Simulation summary

crystal & symmetry & system & theory & remark & result & experiment \\
\hline
HfSiTe & P4/nmm & neutral Hf vacancy, 24-atom cell & r2SCAN+D3(BJ) & - & DOS near E$_F$ (about ±0.4 eV) 0.344 states/eV per atom & - \\
Ga$_6$P$_3$SbAs$_2$ & Pm, #6 & - & HSE06@PBE & - & calculated band-gap energy 1.08 eV & - \\
SrSi$_2$ (strontium disilicide) & R$\bar{3}$m, #166 & (11$\bar{2}$0) surface plane, 9.7 Å slab & PBEsol & - & calculated band-gap energy 0.00 eV & bulk SrSi2 (P4132): band gap 0.04 eV (infrared optical conductivity) \\
w-boron nitride & - & neutral H interstitial ($\mathrm{H_{i}}$), 36-site supercell, μ_B at the B-rich limit & r2SCAN & doubtful: it includes the strain energy of another functional's geometry & E$_f$ 5.48 eV & - \\
α-quartz silica & - & - & rigid-ion Morse (force field) & - & volume 12.7 Å³ per atom & volume 12.55 Å³/atom (diffraction) \\
CoCuAl$_2$ (110) surface & P4/mmm, #123 & 6.1 Å slab & r2SCAN & - & DOS near E$_F$ (about ±0.2 eV) 0.650 states/eV per atom & - \\
Hf$_5$Al$_2$C$_3$ & R$\bar{3}$m, #166 & - & SevenNet-l3i5 (machine-learned potential) & - & formation energy from the elements -0.79 eV/atom & - \\
AlCu & P4/mmm & neutral Al vacancy, under +1.5% of biaxial strain in the (001) plane, 32-atom cell & PBEsol & - & DOS near E$_F$ (about ±0.4 eV) 0.275 states/eV per atom & - \\